{"compound": "TlAuNBi", "space_group": "R3m", "system": "under 3 GPa", "method": "DFT-PBEsol", "V/N [Å³ per atom]": 21.9}
{"compound": "TaMn₂", "space_group": "P6₃/mmc", "method": "DFT-PBEsol", "V/N [Å³ per atom]": 12.7, "experimental value": "volume = 13.26 Å³/atom (diffraction)"}
{"compound": "Ca₂Y₂CAs₂", "space_group": "P-6m2", "system": "shear strain of +3% between the [0001] and [1-100] directions", "method": "DFT-PBEsol", "remark": "doubtful", "average DOS within approximately ±0.2 eV of the Fermi level [states/eV per atom]": 0.108}
{"compound": "TcO2", "space_group": "P21/c", "method": "optB86b-vdW", "ΔEf [eV/atom]": -1.67, "experimental value": "formation enthalpy = -103.7 kcal/mol, or -1.499 eV/atom (298 K)"}
{"compound": "RuNiGe₂", "space_group": "P2₁", "system": "+1.5% equibiaxial strain in (010)", "method": "DFT-PBE", "maximum first-shell bond length around ruthenium [Å]": 3.039, "ε⊥ (normal to the (010) plane) [%]": -1.535}
{"compound": "Sr₂CuBiO₆", "space_group": "Fm-3m", "method": "DFT-PBE", "average DOS within approximately ±0.2 eV of the Fermi level [states/eV per atom]": 0.257}
{"compound": "SnSiC₂", "space_group": "P6₃mc", "method": "DFT-PBEsol", "V/N [Å³ per atom]": 13.0}
{"compound": "Os₂P₃C", "space_group": "Pmn2₁", "system": "under 8 GPa", "method": "DFT-PBEsol", "calculated electronic band gap [eV]": 0.00}